First-principles data

crystal; symmetry; case; theory; remark; result; lab value
beta-cristobalite SiO2; I-42d, #122; +1.5% shear deformation between [110] and [001]; Tersoff (force field); without LO-TO splitting; top zone-centre optical mode 1231 cm-1; unstrained SiO2 (rutile (stishovite), P42/mnm): highest zone-centre phonon 967 cm⁻¹ (Raman scattering)
Al5NAs4; Imm2, #44; -; DFT-r2SCAN; -; maximum zone-centre phonon frequency ω_max of the modelled cell 658.6 cm-1; -
Sn2GeSi5; P-42m; -; DFT-r2SCAN; -; formation enthalpy 0.12 eV atom⁻¹; -
SrPdP; P-6m2; -; DFT-PBEsol; -; "elastic stiffness c13 43.43 GPa; elastic stiffness c33 102.5 GPa; elastic stiffness c44 33.13 GPa; polycrystalline Poisson's ratio ν (Hill average) 0.306; longitudinal acoustic velocity (polycrystalline average) 4.762 km s⁻¹; aggregate shear-wave velocity V_S 2.516 km s⁻¹"; -
Mg3CdTeS3; R3m, #160; uniaxially strained by -0.5% along [11-20]; DFT-PBEsol; -; computed energy gap 1.56 eV; -
LiScPtSn; F-43m, #216; +3% (001) biaxial strain; vdW-DF; -; computed smallest direct gap 1.225 eV; -
MgCd3SeTe2S; Pm, #6; -; DFT-r2SCAN; without LO-TO splitting; top zone-centre optical mode 332 cm-1; -
rhombohedral BaTiO3; -; uniaxially strained by +1% along [11-20]; evGW0@r²SCAN; -; computed smallest direct gap 4.617 eV; unstrained BaTiO3 (tetragonal, P4mm): smallest direct gap 3.05 eV (single crystal, 298 K, from k^2 extrapolation, optical absorption edge)
HfVPtS6; P3m1, #156; fixed HfNbPtS6 cell; DFT-r2SCAN; -; computed energy gap 0.00 eV; -
Ta3NbRh4In2; Amm2; -; DFT (LDA); -; density of states within about 0.4 eV of the Fermi energy 0.718 states/eV per atom; -
IrCrO4; Cmmm, #65; -; r²SCAN+rVV10; doubtful; computed energy gap 0.00 eV; -
Ta2TiVC4; Pmm2, #25; -; DFT-PBEsol; -; "crystal density 9.974 g/cm3; nearest-neighbor distance averaged over all atoms 2.165 Å; a-axis length 2.977 Å; unit-cell edge length b 5.562 Å; cell length c 5.115 Å; mean bond length between the Ti site and its 6 nearest neighbours 2.223 Å"; -